Simulation summary

Formula; Symmetry; Case; Functional; Remark; Result; measured
beta-Sn3N4; P63/m; (0001) surface, 3.4 Å film; DFT-PBEsol; -; electron affinity 4.88 eV; -
triclinic Cd3Br4Cl2; P-1; -; HSE06@PBE; -; calculated smallest direct gap 4.225 eV; -
Al3AsSb2; Cm; neutral Al-on-Sb antisite, under -1% of biaxial strain in the (001) plane, 30-atom cell; DFT-PBEsol; doubtful; "net spin moment of the cell 0.497 μB; largest spin moment on one atom 0.043 μB"; -
(11-20) trigonal ordered LiCl0.5Br0.5 surface; P3m1; film thickness 4.0 Å; DFT-PBE; -; electron affinity 1.92 eV; -
Mg2Zn2Sn3GeO12; R3; -; MACE-MPA-0 (machine-learned potential); -; "elastic constant C44 44.80 GPa; highest zone-centre vibration of the computed cell 619.2 cm⁻¹; energy of mixing from MgZnSn2O6 and MgZnGe2O6 in the R3 structure 15.76 meV/atom; Poisson's ratio (Hill average) 0.321; longitudinal speed of sound in a polycrystal 6.313 km/s; transverse speed of sound in a polycrystal 3.239 km/s"; -
SnS2; Fd-3m; (001) surface, 5.2 Å film; DFT-PBE; -; calculated smallest direct gap 1.425 eV; bulk SnS2 (P-3m1): smallest direct gap = 2.88 eV (optical measurement)
(11-20) NiAs-type CrSb surface; P6_3/mmc; film thickness 6.0 Å; DFT-PBE; -; "mean distance to the nearest neighbour 2.698 Å; distance between the film's outermost nuclei 4.009 Å; shortest distance between two atoms 2.692 Å"; -
rhombohedral Al2LuLaO6; R3; -; DFT-PBE; -; static permittivity 20.9; -
In4AlP3As2; R3m; -; PET-OMat-S (machine-learned potential); -; bulk modulus 57 GPa; -
monoclinic SnSi2N4; P2_1/m; substitutional B on the Si site (site 2 of 2), 1 of 8 replaced; PBEsol+D3(BJ); doubtful: it includes the strain energy of another functional's geometry; substitution energy 2.68 eV; -
(11-20) trigonal ordered GaP0.5As0.5 surface; P3m1; film thickness 7.9 Å; HSE06@PBE; -; ionization energy 5.72 eV; -
(100) tetragonal ordered In0.4Al0.6As surface; I-4m2; film thickness 4.1 Å; DFT-PBEsol; -; electron affinity 3.75 eV; -